Calculated properties

## Al$_2$Ga$_2$P$_3$As (Pm), at 0.5 GPa
PET-MAD-S 1.6 (machine-learned potential) results
V/N: 21 Å^3/atom

## Eu$_2$STe (R$\bar{3}$m)
WC results
average band velocity magnitude at E$_F$: 1.584 10⁵ m/s
largest atomic spin magnetic moment: 6.754 μB

## rhombohedral RbGeI$_3$, -3% biaxial strain in the (10-10) plane
vdW-DF-cx results
mean in-plane normal stress in the tension-positive convention: -1.041 GPa

## TiAs (P6$_3$/mmc), -1.5% uniaxial strain along [1-100], other dimensions held
r²SCAN+rVV10 results
density of states within about 0.2 eV of the Fermi energy: 0.452 states/eV per atom

## TiCuW$_2$ (R3m)
PBEsol results
formation energy: 0.3 eV/atom

## Ag$_4$CuAl$_5$ (P$\bar{6}$m2)
PBEsol results
V/N: 16 Å^3/atom

## TaMoS2Se2, sheet
PBE results
remark: doubtful
density of states within about 0.2 eV of the Fermi energy: 0.465 states/eV per atom

## Ni$_2$HgSn (P$\bar{6}$m2)
PBEsol results
density of states within about 0.4 eV of the Fermi energy: 0.598 states/eV per atom

## orthorhombic SnSe (Pnma)
PBE0 results
calculated band gap: 1.7 eV
experimental value: band gap 0.88 eV (polycrystal, 95% dense, UV-Vis-NIR reflectance)

## SnSiO$_4$ (Cmmm)
PBE results
formation energy: -1.9 eV/atom

## WTiGe2 (Pmm2)
PBEsol results
formation energy: -0.2 eV/atom

## ZnS (P3m1), -3.6% biaxial strain in the (0001) plane, other dimensions held
Stillinger-Weber (force field) results
E$_{strain}$: 45.08 meV per atom
mean in-plane normal stress in the tension-positive convention: -13.43 GPa

## PtFe (R$\bar{3}$m)
WC results
density of states within about 0.2 eV of the Fermi energy: 0.757 states/eV per atom
average band velocity magnitude at E$_F$: 4.479 10⁵ m/s
spin polarization near the Fermi level: -52.85 %
largest atomic spin magnetic moment: 2.893 μB
experimental value: PtFe (chemically ordered): ordered moment 2.8 μB (for Fe, neutron diffraction)

## CuCrO$_2$ (C2/m), +1.6% uniaxial strain along [001]
PBEsol results
magnetization M: 0.0 μ_B/atom

## CsAgFCl (P4/mmm)
PBEsol results
remark: without LO-TO splitting
maximum zone-center phonon frequency (no LO-TO splitting): 325 cm-1

## YTaO$_4$ (P2$_1$), +1% biaxial strain in the (010) plane
HSE06@PBE results
calculated band gap: 5.1 eV
experimental value: unstrained YTaO4 (phase not stated): optical gap 5.1 eV (absorbance spectrum)

## InP
PW91 results
directionally averaged hole effective mass (harmonic mean): 0.096 m0
experimental value: hole mass 0.4 m_e (298 K)

## Bi2Sb4SeTe8 (Cm)
PBE+D3(BJ) results
V/N: 32 Å^3/atom

## beta-Li2SO4 (P21/c), -1.5% uniaxial strain along [010]
r2SCAN results
E$_{strain}$: 0.486 meV per atom
uniaxial stress (tension positive): -0.856 GPa

## InCu$_7$O$_4$ (P2/m)
PBEsol results
remark: doubtful
c: 6.831 Å

## 21R-SiC (R3m), +1.5% uniaxial strain along [1-100]
Tersoff (force field) results
E$_{strain}$: 3.500 meV per atom
uniaxial stress (tension positive): 7.379 GPa

## SnGe$_4$ (I$\bar{4}$m2), +0.75% shear strain between [100] and [001]
PBE results
average nearest-neighbour interatomic distance: 2.560 Å
shortest bond length from Ge to its first coordination sphere: 2.522 Å
distance from germanium to the furthest atom in its first coordination sphere: 2.656 Å

## MnCl2 (C2/m), -1% uniaxial strain along [100]
rev-vdW-DF2 results
distance from chlorine to the furthest atom in its first coordination sphere: 2.524 Å
average lateral strain: 0.278 %

## ZrTaC2 (P4/mmm)
revPBE results
density of states within about 0.2 eV of the Fermi energy: 0.287 states/eV per atom
average band velocity magnitude at E$_F$: 7.447 10⁵ m/s

## SrPbNb$_2$O$_6$ (P4/mmm), -2% uniaxial strain along [001]
PBE results
average lateral strain: 0.519 %

## Hf$_2$Si$_3$C$_5$ (P3m1), +2% biaxial strain in the (11-20) plane
PET-OMAD-S+D3(BJ) (machine-learned potential) results
E$_{strain}$: 12.23 meV per atom
mean in-plane normal stress in the tension-positive convention: 7.758 GPa

## ScB$_3$N$_4$ (Imm2), at 3 GPa
optB88-vdW results
calculated minimum direct band gap: 1.300 eV

## InAl$_3$O$_6$ (R3), +2% biaxial strain in the (0001) plane, other dimensions held
PBEsol+D3(BJ) results
E$_{strain}$: 12.69 meV per atom
mean in-plane normal stress in the tension-positive convention: 10.39 GPa

## ScInO$_3$ (P6$_3$/mmc), at 3 GPa
PBEsol results
lattice parameter a: 3.464 Å
c: 12.11 Å
mass per unit volume: 5.483 g cm⁻³
average nearest-neighbour interatomic distance: 2.091 Å
shortest bond length from O to its first coordination sphere: 2.000 Å
distance from oxygen to the furthest atom in its first coordination sphere: 2.191 Å

## MnFeTi$_2$O$_6$ (R3)
PBEsol results
V/N: 10 Å^3/atom

## Ti$_4$CN$_3$ (Cmmm), +2% biaxial strain in the (001) plane
r2SCAN results
V/N: 10 Å^3/atom

## CsAlSeTe (Fmmm)
PBE0@PBE results
calculated band gap: 3.6 eV